| crystal | symmetry | system | method | remark | result | measured |
|---|---|---|---|---|---|---|
| InAl2GaAsP3 | Pm, no. 6 | - | HSE06 | - | computed Eg (direct) 1.986 eV | - |
| Pb2SeTe | P4/nmm, no. 129 | biaxial ε∥ = +1.6%, (001) plane | HISS | - | computed Eg (direct) 0.989 eV; strain energy 6.203 meV/atom; mean biaxial stress (tension positive) 1.881 GPa | unstrained PbSe0.5Te0.5 (alloy, Fm-3m): band gap = 0.3 eV (300 K, optical gap) |
| dimagnesium iron hexahydride | Fm-3m, no. 225 | P = 10 GPa | r2SCAN | - | computed Eg (direct) 2.534 eV | - |
| lutetium disilicate | C2/m, no. 12 | P = 4 GPa | PBE0-1/3 | - | computed Eg (direct) 8.202 eV | Lu2Si2O7 (C2/m) at ambient pressure: optical gap = 7.15 eV (10 K, exciton peak in synchrotron VUV luminescence excitation) |
| SrCdO2 | P3121, no. 152 | - | r2SCAN | - | computed Eg (direct) 1.938 eV | - |
| CsNaAuBi | Ama2, no. 40 | - | HSE06 | - | computed Eg (direct) 0.851 eV | - |
| BaMgAsBr | P4/nmm, no. 129 | biaxial ε∥ = +2%, (110) plane | vdW-DF3-opt1 | - | computed Eg (direct) 1.311 eV | - |
| Ag2InGaO4 | P-3m1, no. 164 | - | HSE06 | - | computed Eg (direct) 2.752 eV | - |
| BeCdZn2S4 | R3m, no. 160 | - | optB88-vdW | - | computed Eg (direct) 1.696 eV | - |
| α-anhydrous cadmium sulfate | Pmn21, no. 31 | - | HSE06 | - | computed Eg (direct) 5.449 eV | - |
| Ag2CO3 | P21/m | - | LDA | - | computed Eg (direct) 1.078 eV | - |
| La2AgP2O | C2/m, no. 12 | - | vdW-DF3-opt1 | doubtful: the gap is so narrow that the bands may be crossed or inverted | computed Eg (direct) 0.199 eV | - |
| barium dioxide | Cmcm, no. 63 | -1.2% axial strain in the [010] direction | HSE06 | - | computed Eg (direct) 4.437 eV | - |
| PoGa2S4 | I4/m | +2.4% biaxial strain in the (001) plane | vdW-DF-cx | - | computed Eg (direct) 2.034 eV | - |
| SrSc2S4 | I422 | on the lattice of SrAl2S4 | r2SCAN | - | computed Eg (direct) 1.770 eV | - |
| NaLiO2 | P63/mmc, no. 194 | - | LDA | - | computed Eg (direct) 1.630 eV | - |
| Sr2PbO4-type dicadmium stannate | - | +2.25% axial strain in the [001] direction | GW (G0W0@HSE06) | - | computed Eg (direct) 2.178 eV | - |
| SrYScTe4 | P2/m, no. 10 | biaxial ε∥ = +1.6%, (001) plane | DD-RSH-CAM | - | computed Eg (direct) 1.623 eV | - |
| zinc-blende SiGe | F-43m | +2.4% shear strain between [001] and [110] | PBEsol | - | computed Eg (direct) 1.471 eV | - |
| CsH2N | P1, no. 1 | - | DD-RSH-CAM | - | computed Eg (direct) 5.121 eV | - |
| ilmenite-type zinc metatitanate | R-3, no. 148 | - | DD-RSH-CAM | - | computed Eg (direct) 6.098 eV | band gap = 3.06 eV |
| BaCa2Bi2 | P-3m1, no. 164 | - | LDA | - | computed Eg (direct) 1.322 eV | - |
| Al7PAs4Sb2 | R3m | - | AM05 | - | computed Eg (direct) 0.830 eV | - |
| KTaAs2 | I-42d, no. 122 | biaxial ε∥ = +1.6%, (001) plane | GW (G0W0@HSE06) | - | computed Eg (direct) 1.255 eV | - |